Simulation summary

orthorhombic La₂Pt₂Zn [Immm] was studied in HSE06, where its θ_D from elastic constants equals 210.3 K. tetragonal Y₃Ru₂Zn [P4/mmm] was studied in PBEsol, where its lowest optical phonon frequency at Γ (imaginary shown as negative) equals 68.92 1/cm, its phonon contribution to the basal-plane electrical resistivity at 300 K equals 14.96 μΩ-cm, its phonon-limited resistivity along the c axis at 300 K equals 23.57 μΩ-cm, its electron-phonon coupling strength λ equals 0.402 and its average distance an electron travels between collisions at 300 K equals 7.938 nm. orthorhombic BaSrAu₂P₂ [Imm2] was studied in PBEsol, where its E_f equals -0.94 eV per atom. W4VC5 [P-6m2] was studied in r2SCAN, where its E_f equals -0.23 eV per atom. C40 tantalum disilicide [P6₄22] was studied in MS-PBEl, where its cell volume per atom equals 14.4 Å^3/atom. In the lab, it shows a volume of 14.47 Å³/atom (diffraction). CdPt2Si2 [C2/m] (on the lattice of MgPt2Si2) was studied in PET-OMAD-S (machine-learned potential) (remark: without LO-TO splitting), where its highest optical phonon frequency at Γ equals 415 1/cm. Within PET-MAD-S 1.6 (machine-learned potential), tetragonal TaVMoRu [P4mm] (+0.5% biaxial strain parallel to (100)) is found to have a strain energy of 1.055 meV per atom and an avg. in-plane stress (+ = tension) of 2.125 GPa. tetragonal Mo₃Cu₂ [I4/mmm] was studied in SevenNet-l3i5 (machine-learned potential) (remark: doubtful: it relaxed to a cell whose proportions differ from the given one's by over 8%), where its cell volume per atom equals 14.6 Å^3/atom.